{"formula": "InGa2P2As", "sg": "P3m1", "case": "neutral Ga vacancy (site 3 of 4), 36-atom cell", "xc": "DFT-HSE06", "calculated largest gap near E_F [eV]": 0.510, "calculated energy of the lowest unoccupied state relative to the highest occupied state [eV]": 0.000}
{"formula": "W2SiN", "sg": "#3", "xc": "PET-MAD-S 1.6 (machine-learned potential)", "Hill-averaged shear modulus G_H [GPa]": 123.7, "VRH Young's modulus [GPa]": 320.5, "ν (Hill average)": 0.295, "polycrystalline longitudinal sound velocity [km s⁻¹]": 5.677, "polycrystalline transverse sound velocity [km s⁻¹]": 3.059, "Debye temperature (elastic) [K]": 433.8}
{"formula": "SrBa2NSb", "sg": "P4/mmm", "xc": "DFT-PBEsol", "volume per atom [Å³ per atom]": 30.5}
{"formula": "AuAsO4", "sg": "#82", "xc": "DFT-HSE06", "Hill-averaged shear modulus G_H [GPa]": 36.78, "VRH Young's modulus [GPa]": 89.90, "elastic stiffness constant C11 [GPa]": 194.3, "elastic stiffness constant C12 [GPa]": -41.18, "elastic stiffness constant C13 [GPa]": 37.81, "elastic stiffness constant C33 [GPa]": 57.01}
{"formula": "Ru2Al3", "sg": "#139", "case": "platinum incorporated on the aluminum sublattice (next to 6 Al and 8 Ru), sublattice concentration 1/15", "xc": "DFT-r2SCAN", "energy of substitution [eV]": 1.66}
{"formula": "Mn3Fe4Co", "sg": "#12", "xc": "DFT-r2SCAN", "remark": "doubtful: the cell may not be fully relaxed", "DOS near E_F (about ±0.4 eV) [states/eV per atom]": 0.837, "near-E_F spin polarization [%]": -46.61, "maximum site-projected spin moment [Bohr magnetons]": 3.522}
{"formula": "FeCo2Pt5Ni2", "sg": "#10", "case": "(110) slab, 4.6 Å thick film", "xc": "EAM (force field)", "surface energy per unit area [J/m^2]": 2.72}
{"formula": "Sc8P3S4O", "sg": "#166", "case": "iodine incorporated on the sulfur sublattice (site 1 of 2), sublattice concentration 1/8", "xc": "DFT-r2SCAN", "energy of substitution [eV]": 2.34}
{"formula": "MoCoNi2", "case": "slab cut parallel to the (001) plane, ~8 Å slab cut parallel to {0001} of the hexagonal parent structure, with Pt occupying the outermost Co sites", "xc": "DFT-HSE06", "calculated band gap [eV]": 0.00}
{"formula": "Sc6SbS4", "sg": "#11", "case": "lead incorporated on the antimony sublattice, sublattice concentration 1/4", "xc": "DFT-PBEsol", "DOS near E_F (about ±0.4 eV) [states/eV per atom]": 0.600}
{"formula": "YbAgGe", "sg": "#189", "xc": "TM", "E_form [eV/atom]": -0.58}
{"formula": "Ca2HfO4", "sg": "#55", "case": "(100) slab, 14.2 Å thick film", "xc": "DFT (LDA)", "electron affinity [eV]": 3.50}
{"formula": "LaTiAlGe2", "sg": "I-4m2", "case": "(100) surface, 8.1 Å film", "xc": "r2SCAN+SOC", "WF [eV]": 3.83}
{"formula": "scheelite-type YVO4", "sg": "I41/a", "xc": "HISS", "calculated largest gap near E_F [eV]": 5.274, "calculated energy of the lowest unoccupied state relative to the highest occupied state [eV]": 5.274, "observed": "YVO4 (zircon, I41/amd): band gap 3.8 eV (single crystal, optical absorption and reflectance)"}
{"formula": "IrSb", "sg": "P63/mmc", "case": "Ru substituting for Ir, 1 in 24", "xc": "DFT-r2SCAN", "DOS near E_F (about ±0.4 eV) [states/eV per atom]": 0.463}
{"formula": "GaAl3AsSb3", "sg": "#156", "case": "(11-20) slab, 6.4 Å thick film", "xc": "DFT-r2SCAN", "ionisation energy [eV]": 5.32}